Computed values

crystal; space group; case; theory; remark; result; expt.
ordered Mg0.5Cd0.5Se; No. 156; Sb replacing Cd (Sb(Cd)), 1 in 9; DFT-PBE; doubtful: the moment doesn't fit the electron count, so bands are partly filled on this k-mesh; "total magnetization of the cell 0.747 Bohr magnetons; highest spin moment of any atom 0.215 Bohr magnetons"; -
ordered NiGe0.5Si0.5; No. 31; -; DFT-PBE; -; cell volume per atom 13.0 Å3/atom; -
ordered Ga0.5Al0.5P0.5As0.5; No. 25; neutral O interstitial (O(i)), 32-atom cell; DFT-PBEsol; -; max. displacement of host atoms 0.424 Å; -
Co-Ag compound CoAg; No. 187; (11-20) slab, 6.8 Å film; DFT (LDA); -; "mean density of states in a window of roughly ±0.2 eV centred on E_F 1.248 states/eV per atom; spin polarisation in the vicinity of the Fermi level -75.26 %; highest spin moment of any atom 1.768 Bohr magnetons"; -
ordered Cs0.5Li0.5Cl; No. 129; -; DFT-HSE06; -; computed bandgap 6.54 eV; -
ordered Sn0.25Si1.75GeC; No. 156; -; DFT-PBEsol; -; formation energy per atom 0.35 eV per atom; -
Sc4InN5; I4/m; (001) surface, 4.5 Å film; PET-OMat-S (machine-learned potential); -; surface energy γ 0.98 J m⁻²; -
CsCl-type CaHg; No. 221; -; DFT (LDA); -; mean density of states in a window of roughly ±0.4 eV centred on E_F 0.594 states/eV per atom; -
Li4MgHg2Ge; R3m; (11-20) surface, 4.6 Å film; vdW-DF; -; E_vac − E_F 3.06 eV; -
InAl2AsSb2; No. 8; -; DFT-PBE; -; "harmonic average of the effective mass of holes over crystal directions 0.094 m_0; VRH shear modulus G 27.73 GPa; Hill Young's modulus E_H 70.01 GPa; Hill-averaged Poisson ratio 0.263; H_V (empirical estimate) 4.187 GPa"; -
γ-titanium aluminide; -; -; DFT-PBE; -; "mean density of states in a window of roughly ±0.2 eV centred on E_F 0.896 states/eV per atom; average electron speed at the Fermi level 3.696 10⁵ m/s"; -
MnCrAl2O4Cl4; No. 42; two-dimensional (2D) nanosheet, 1 layer; DFT-HSE06; doubtful; E_vac − E_CBM 6.02 eV; -
iridium tungsten oxide IrWO5; No. 38; Mo replacing W (Mo(W)), 1 in 4; revPBE; -; mean density of states in a window of roughly ±0.4 eV centred on E_F 0.315 states/eV per atom; -
MAX-phase niobium gallium carbide; -; neutral Ga self-interstitial (Ga(i)), 32-atom cell; DFT-PBEsol; -; mean density of states in a window of roughly ±0.4 eV centred on E_F 0.397 states/eV per atom; -
PbVO3; P4mm; -; DFT-r2SCAN; -; highest spin moment of any atom 0.976 Bohr magnetons; -
ordered Sn0.5Ge0.5Se; No. 11; -; rev-vdW-DF2; -; "cell parameter a 4.422 Å; b-axis length 4.050 Å; c-axis length 11.42 Å; density 5.670 g/cm3; average nearest-neighbor distance 2.652 Å; conventional-cell β 90.73 deg"; -
corundum-type indium sulfide; -; -; r2SCAN+rVV10; -; bulk modulus B_0 86 GPa; In2S3 (I41/amd): bulk modulus = 63 GPa (powder, high-pressure X-ray diffraction)
hexagonal close-packed lutetium (0001) surface; -; 21.9 Å film; DFT-PBEsol; -; mean density of states in a window of roughly ±0.2 eV centred on E_F 2.039 states/eV per atom; -
manganese disulfide; No. 205; -; DFT-PBEsol; -; cell parameter a 5.437 Å; -
ZnPS3; No. 12; -; r2SCAN+D3(BJ); -; computed bandgap 2.60 eV; band gap = 3.4 eV
ordered Cd0.75Zn0.25Se0.5Te0.5 (010) surface; No. 8; 6.6 Å film; HSE06@PBE; -; computed E_g^dir 2.185 eV; -
zinc blende boron nitride (110) surface; -; 3.8 Å film; HSE06@PBE; -; computed bandgap 1.93 eV; bulk BN (cubic, F-43m): band gap = 6.4 eV
WSeTe; No. 186; P replacing Se (P(Se)), 1 in 8; r2SCAN+rVV10; doubtful: it includes the strain energy of another functional's geometry; ΔE_sub 1.09 eV; -
GaAl5P2As4 (010) surface; No. 8; 6.0 Å film; RPBE; -; E_vac − E_VBM 5.12 eV; -
magnesium copper arsenide MgCuAs; No. 129; (001) slab, 12.5 Å film; DFT-PBE; -; mean density of states in a window of roughly ±0.2 eV centred on E_F 0.084 states/eV per atom; -
indium gallium oxide InGaO3; No. 161; -; DFT (LDA); -; computed bandgap 1.63 eV; InGaO3 (β-Ga2O3 type, C2/m): band gap = 3.3 eV (approximate)
In2PBr; Pmn21; sheet, 2 layers; DFT (LDA); doubtful: the k-points may have missed a band edge, or a crossing of bands; E_vac − E_VBM 5.82 eV; -
V2TaAsS6; No. 8; two-dimensional (2D) nanosheet, 2 layers; PBE+D3(BJ); -; computed bandgap 0.00 eV; -
lanthanum metaphosphate; No. 20; -; HSE06@PBE; -; "computed widest gap in the density of states around E_F 7.668 eV; computed energy separation between the highest filled and lowest empty states 7.668 eV"; -
Nb3MoCN2 (100) surface; No. 107; 8.7 Å film; DFT-r2SCAN; -; surface energy γ 1.48 J m⁻²; -
KNi2Se2; I4/mmm; (101) surface, 3.7 Å film; DFT-PBEsol; -; mean density of states in a window of roughly ±0.2 eV centred on E_F 0.811 states/eV per atom; -
ordered Ge1.5Si1.5N4; No. 5; Ga replacing Si (Ga(Si)) (site 2 of 2), 1 in 6; WC; -; "total magnetization of the cell 1 Bohr magnetons; highest spin moment of any atom 0.100 Bohr magnetons"; -